Q: What does HSE06+D3 give for a sheet of InSbSe3 [P3m1] (2 layers) (remark: doubtful)?
A: The ionization potential is 5.11 eV.

Task: estimate the DFT-r2SCAN result for the (010) surface plane of ordered Ga0.8Al0.2As0.2Sb0.8 [Cm] (8.5-Å-thick slab).
Answer: ionization potential 4.91 eV

Q: What does HISS+SOC give for the (010) surface plane of Zn3SeTe2 [Cc] (12.6-Å-thick slab)?
A: The ionization potential is 5.89 eV.

Task: estimate the DFT-HSE06 result for the (010) surface of InAlSe2 [P-1] (5.0 Å film).
Answer: ionization potential 5.59 eV

Q: What does DFT-r2SCAN give for the Sb_Te defect in a sheet of Li2TeI6 (1-in-7 replacement)?
A: The ionization potential is 6.29 eV.

Task: estimate the DFT-r2SCAN result for the (11-20) surface plane of Sr2TeBr2 [P-3m1] (7.1-Å-thick slab).
Answer: ionization potential 4.66 eV

Task: estimate the HISS+SOC result for the (010) surface of Ag2CdSiS3Se [Cm] (3.9 Å film).
Answer: ionization potential 6.47 eV

Task: estimate the HISS result for the (010) surface plane of ordered Sc0.25In0.5Ga0.25N [Cm] (8.0-Å-thick slab).
Answer: ionization potential 4.88 eV

Q: What does DFT-PBEsol give for the (001) surface of KNaZnSe2 [C2/c] (5.4 Å film)?
A: The ionization potential is 4.61 eV.

Q: What does DFT-PBEsol give for the (100) surface plane of Rb2N3I [P4/mbm] (15.5-Å-thick slab)?
A: The ionization potential is 5.36 eV.

Experiment gives Fe2O3 (hematite (alpha, corundum type), R-3c) an ionisation energy of 6.6 eV (film, photoelectron spectroscopy).
Task: estimate the DFT-r2SCAN result for the (11-20) surface plane of α-iron sesquioxide (4.7-Å-thick slab).
Answer: ionization potential 5.79 eV

Task: estimate the r2SCAN+SOC result for the (010) surface plane of ordered In0.5Ga1.5NSb [Cm] (7.6-Å-thick slab).
Answer: ionization potential 4.97 eV

Q: What does MS0 give for the (100) surface plane of AgCu2PSe4 [I-42m] (14.3-Å-thick slab)?
A: The ionization potential is 5.43 eV.

Task: estimate the DFT-r2SCAN result for the Cr_Pt defect in a sheet of MnPt3O8 (1-in-9 replacement).
Answer: ionization potential 7.44 eV

Q: What does DFT-HSE06 give for the (010) surface plane of ordered Cd0.75Hg0.25Se [Pmn2_1] (14.9-Å-thick slab)?
A: The ionization potential is 6.15 eV.

Task: estimate the DFT-HSE06 result for the (010) surface of Ga5PSb4 [Imm2] (10.6 Å film).
Answer: ionization potential 4.91 eV

Q: What does DFT-HSE06 give for the (010) surface plane of AuSnSbTe3 [P2_1/m] (8.6-Å-thick slab)?
A: The ionization potential is 4.95 eV.

Task: estimate the AM05 result for the (100) surface plane of Ag2AlF5 [Immm] (9.2-Å-thick slab).
Answer: ionization potential 6.09 eV

Task: estimate the DFT (LDA) result for the (010) surface of Cs2CaCd2S4 [C2/m] (8.4 Å film).
Answer: ionization potential 4.50 eV

Q: What does HSE12 give for the (10-10) surface plane of ordered Cs0.5K0.5NaTe [P-3m1] (18.5-Å-thick slab)?
A: The ionization potential is 4.64 eV.

Task: estimate the SOGGA result for the (100) surface plane of K2MgSnTe4 [I-42m] (12.8-Å-thick slab).
Answer: ionization potential 5.35 eV

Task: estimate the DFT (LDA) result for a (001) slab of AuBiO2 (approximately 12 Å thick, indexed in the ordered unit cell, with Sb on the outermost Bi sites).
Answer: ionization potential 5.46 eV

Q: What does HISS+SOC give for the (100) surface plane of copper indium telluride (CuInTe2) [Pmn2_1] (4.4-Å-thick slab)?
A: The ionization potential is 5.49 eV.

Task: estimate the DFT (LDA) result for the (001) surface plane of CsHg2GaSe4 [I222] (4.6-Å-thick slab).
Answer: ionization potential 5.52 eV

Q: What does DFT-HSE06 give for the neutral Mg_P defect in a sheet of CaMgP2Se6 (cell size N_atoms = 30) (remark: doubtful)?
A: The ionization potential is 6.18 eV.

Q: What does vdW-DF2 give for a two-dimensional crystal of AsP [P2_1/m] (number of layers: 3)?
A: The ionization potential is 5.21 eV.

In the lab, TiO2 (anatase, I41/amd) shows an ionisation energy of 7.3 eV (valence band maximum relative to vacuum).
Q: What does DFT-PBEsol give for the (110) surface plane of anatase titania (5.3-Å-thick slab)?
A: The ionization potential is 7.26 eV.

Task: estimate the DFT-r2SCAN result for the (001) surface plane of YWN3 [Cmcm] (6.0-Å-thick slab).
Answer: ionization potential 6.45 eV

Q: What does HSE06@PBE give for the (11-20) surface plane of calcium nitride bromide (Ca2NBr) [R-3m] (7.3-Å-thick slab)?
A: The ionization potential is 3.76 eV.

Q: What does DFT-HSE06 give for a (100) film of BeTl2SiTe4 (about 8 Å thick (on the ordered crystal's own axes), with S for the outermost Te)?
A: The ionization potential is 6.24 eV.

Q: What does vdW-DF3-opt2 give for the (001) surface plane of Ca2NbN3 [C2/c] (10.5-Å-thick slab)?
A: The ionization potential is 3.85 eV.

Task: estimate the DFT-HSE06 result for the (111) surface plane of Cs2PoI6 [Fm-3m] (6.8-Å-thick slab).
Answer: ionization potential 6.56 eV